Computed values

| formula | space group | case | lab value | method | result |
|---|---|---|---|---|---|
| Ti-Au-Al compound TiAuAl | P6_3/mmc | biaxially strained by -0.75% in the (10-10) plane | - | DFT-PBEsol | density of electronic states g(E) within roughly 0.2 eV on either side of the Fermi level 0.889 states/eV per atom; strain energy per atom 1.333 meV atom⁻¹; average in-plane stress (tensile positive) -1.889 GPa |
| lanthanum platinum boride LaPt3B | P4mm | - | - | AM05 | density of electronic states g(E) within roughly 0.2 eV on either side of the Fermi level 0.131 states/eV per atom |
| RuSnPb | Ima2 | - | - | DFT-HSE06 | density of electronic states g(E) within roughly 0.2 eV on either side of the Fermi level 0.507 states/eV per atom |
| PtBa2O2F2 | I4/mmm | biaxially strained by -3.6% in the (110) plane | - | MN15-L | density of electronic states g(E) within roughly 0.2 eV on either side of the Fermi level 0.245 states/eV per atom |
| Ti-Pt-Ni-Zn compound TiPtNiZn | I-4m2 | - | - | WC | density of electronic states g(E) within roughly 0.2 eV on either side of the Fermi level 0.646 states/eV per atom; Fermi velocity averaged over the Fermi surface 1.563 10⁵ m/s |
| Co2Ce2SiGeH2 | P4mm | - | - | PBEsol+SOC | density of electronic states g(E) within roughly 0.2 eV on either side of the Fermi level 1.416 states/eV per atom |
| Mg-Y-Ag compound MgY2Ag | Fm-3m | - | - | WC | density of electronic states g(E) within roughly 0.2 eV on either side of the Fermi level 1.217 states/eV per atom; Fermi velocity averaged over the Fermi surface 2.508 10⁵ m/s |
| WTa2S2Se4 | P3m1 | - | - | r2SCAN+D3(BJ) | density of electronic states g(E) within roughly 0.2 eV on either side of the Fermi level 0.510 states/eV per atom |
| InGaAs2 | Cmmm | - | - | WC | density of electronic states g(E) within roughly 0.2 eV on either side of the Fermi level 0.505 states/eV per atom |
| Au2Ag3 | R-3m | - | - | MS-B86bl | density of electronic states g(E) within roughly 0.2 eV on either side of the Fermi level 0.270 states/eV per atom |
| lanthanum platinum oxide LaPtO4 | P-1 | in the LaNiO4 lattice | - | DFT-PBEsol | density of electronic states g(E) within roughly 0.2 eV on either side of the Fermi level 0.572 states/eV per atom |
| Ag2Te2S | C2/m | under uniaxial strain of +3% in the [010] direction | - | TASK | density of electronic states g(E) within roughly 0.2 eV on either side of the Fermi level 0.438 states/eV per atom |
| Pd-Co compound Pd3Co | P6_3/mmc | - | Pd3Co (alloy, Fm-3m): ordered moment = 2 μB (for Co, neutron diffuse scattering) | DFT (LDA) | density of electronic states g(E) within roughly 0.2 eV on either side of the Fermi level 1.496 states/eV per atom; spin polarisation in the vicinity of the Fermi level -72.35 %; largest local spin magnetic moment μ_spin 2.139 μB |
| vanadium hydride VH4 | C2/c | in the SnH4 lattice | - | PBEsol+SOC | density of electronic states g(E) within roughly 0.2 eV on either side of the Fermi level 0.979 states/eV per atom; largest local spin magnetic moment μ_spin 1.052 μB; magnitude of the largest atomic orbital magnetic moment 0.021 μB |
| delta-Ni3Ta | - | under uniaxial strain of -1% in the [100] direction | - | mBEEF | density of electronic states g(E) within roughly 0.2 eV on either side of the Fermi level 0.597 states/eV per atom |
| La3B2C2N2 | C2/m | +0.5% biaxial strain in the (100) plane | - | DFT-r2SCAN | density of electronic states g(E) within roughly 0.2 eV on either side of the Fermi level 0.226 states/eV per atom; strain energy per atom 0.405 meV atom⁻¹; average in-plane stress (tensile positive) 0.944 GPa |
| Cr2Ti3C2N3 | I4mm | - | - | vdW-DF2 | density of electronic states g(E) within roughly 0.2 eV on either side of the Fermi level 0.406 states/eV per atom; spin polarisation in the vicinity of the Fermi level 11.19 %; largest local spin magnetic moment μ_spin 2.561 μB |
| WP | I41md | - | - | DFT (LDA) | density of electronic states g(E) within roughly 0.2 eV on either side of the Fermi level 0.545 states/eV per atom; Fermi velocity averaged over the Fermi surface 4.690 10⁵ m/s |
| HgAg2SiSe3Te | Cm | biaxially strained by +0.75% in the (010) plane | - | DFT-PBEsol | density of electronic states g(E) within roughly 0.2 eV on either side of the Fermi level 0.065 states/eV per atom; strain energy per atom 0.664 meV atom⁻¹; average in-plane stress (tensile positive) 0.556 GPa |
| Fe-Pt-Ni compound Fe4Pt4Ni | I4/mmm | - | - | DFT-HSE06 | density of electronic states g(E) within roughly 0.2 eV on either side of the Fermi level 0.403 states/eV per atom; spin polarisation in the vicinity of the Fermi level -45.51 %; largest local spin magnetic moment μ_spin 3.411 μB |
| scandium bismuth oxide Sc3BiO | Pm-3m | - | - | MS1 | density of electronic states g(E) within roughly 0.2 eV on either side of the Fermi level 1.117 states/eV per atom |
| Mg-Rh-Pt compound Mg6Rh2Pt | P-3m1 | - | - | DFT-r2SCAN | density of electronic states g(E) within roughly 0.2 eV on either side of the Fermi level 0.261 states/eV per atom |
| lanthanum iridium cobalt oxide LaIrCoO6 | P312 | at p = 2 GPa | - | DFT-r2SCAN | density of electronic states g(E) within roughly 0.2 eV on either side of the Fermi level 0.155 states/eV per atom; spin polarisation in the vicinity of the Fermi level -8.67 %; largest local spin magnetic moment μ_spin 1.358 μB |
| L12 Cu3Pt | - | under biaxial strain of +2% in the (110) plane, other dimensions fixed | - | DFT-r2SCAN | density of electronic states g(E) within roughly 0.2 eV on either side of the Fermi level 0.415 states/eV per atom; strain energy per atom 12.40 meV atom⁻¹; average in-plane stress (tensile positive) 7.574 GPa |